DFT results

DFT-PBE run on C49 titanium disilicide (Cmcm), Ga_Si center (8-fold site), 12.5% Ga-doped, under +1.5% (010) epitaxial strain finished: mean density of states in a window of roughly ±0.4 eV centred on EF = 0.300 states/eV per atom
DFT-PBEsol run on Al1 In2 N5 Sc2 (C2/m), (1 0 0)-oriented surface, 9.1 Å thick film finished: work function Φ = 5.06 eV
MACE-MPA-0 (machine-learned potential) run on As2 Br1 Cl1 Ga4 (Pm) (remark: doubtful: it relaxed to a cell whose proportions differ from the given one's by over 8%) finished: formation energy per atom = -0.34 eV per atom
DFT-PBEsol run on 4H-elemental silver, Au_Ag center (site 2 of 2), x_Au = 2.78% finished: lattice parameter a = 2.868 Å, c = 9.361 Å, average nearest-neighbor distance at the 12-coordinate dopant site = 2.870 Å, relative change in mean atomic volume = 0.015 %
DFT-PBEsol run on epsilon-FeSi (P213) (remark: doubtful: the gap is so narrow that the bands may be crossed or inverted) finished: calculated electronic band gap = 0.13 eV [experiment: band gap = 0.06 eV (cubic, approximate, below 100 K; gap closes at higher temperature)]
DFT (r2SCAN) run on S (Cmmm), (001) surface, 10.3 Å film finished: work function Φ = 6.19 eV [experiment: S (Fddd): work function = 5.4 eV]
DFT-PBEsol run on caesium tetrafluorobromate (C2/m), Se_Br center (site 2 of 2), 1/4 substitution finished: calculated largest Eg near the Fermi energy = 1.433 eV, calculated electronic gap between occupied and empty levels = 1.049 eV
HSEsol run on Ag2Se (P212121), (100) surface, 9.0 Å film finished: electron affinity (EA) = 4.19 eV
DFT-PBEsol run on Co4 Fe1 Mn3 P4 (Pm) finished: density ρ = 7.478 g/cm3, avg. NN distance rNN = 2.211 Å, lattice parameter a = 5.738 Å, cell length b = 3.425 Å, c = 6.557 Å, conventional unit cell angle β = 90.04 °
DFT-PBEsol run on ordered Hf₀.₅Zr₀.₅N (P3̄m1), Bi_Zr center, 1/8 substitution finished: mean density of states in a window of roughly ±0.4 eV centred on EF = 0.249 states/eV per atom
rev-vdW-DF2 run on cubic thorium oxide finished: calculated largest Eg near the Fermi energy = 4.411 eV, calculated electronic gap between occupied and empty levels = 4.411 eV [experiment: band gap = 5.4 eV (fluorite (cubic), single crystal, spectroscopic ellipsometry)]
DFT (LDA) run on Mn1 O4 V1 (Cmmm), (1 0 0)-oriented surface, 9.4 Å thick film finished: work function Φ = 6.56 eV